GaOCl (Pmmn); DFT-HSE06; theoretical bandgap 5.3 eV
Na₉W₂N₇ (R3, rhombohedral); DFT-r2SCAN; atomic volume 17 Å3/atom
Nb₂MnCo₂Ga (R3̄m, rhombohedral); DFT-r2SCAN; total magnetic moment per atom 0.6 Bohr magnetons per atom
KSc₂InTe₄ (R3̄m, rhombohedral); HSEsol; atomic volume 31 Å3/atom
PbBiO₂F (P1̄, triclinic); DFT-HSE06; theoretical direct gap Eg^dir 3.19 eV
UOTe (P4/nmm, tetragonal); r2SCAN+rVV10; total magnetic moment per atom 0.7 Bohr magnetons per atom
Sc₂NiPtP₂ (P2₁/m, monoclinic); DFT-r2SCAN; total magnetic moment per atom 0.0 Bohr magnetons per atom
YCuAl₂ (R3̄m, rhombohedral); DFT-r2SCAN; theoretical bandgap 0.0 eV
La₂SbI₂ (P3̄m1, trigonal); r2SCAN+D4; atomic volume 40 Å3/atom
NaCaAl4 (F-43m); anisotropic Eliashberg theory in PBEsol; superconducting critical temperature Tc (anisotropic Migdal–Eliashberg) 4.6 K
LuAuAl (P6̄2m, hexagonal); DFT-PBEsol; formation energy -0.8 eV per atom
A15 Nb₃Pb; DFT-r2SCAN; formation energy 0.0 eV per atom [measured: formation enthalpy = -41.6 kJ/mol (high-temperature direct synthesis calorimetry)]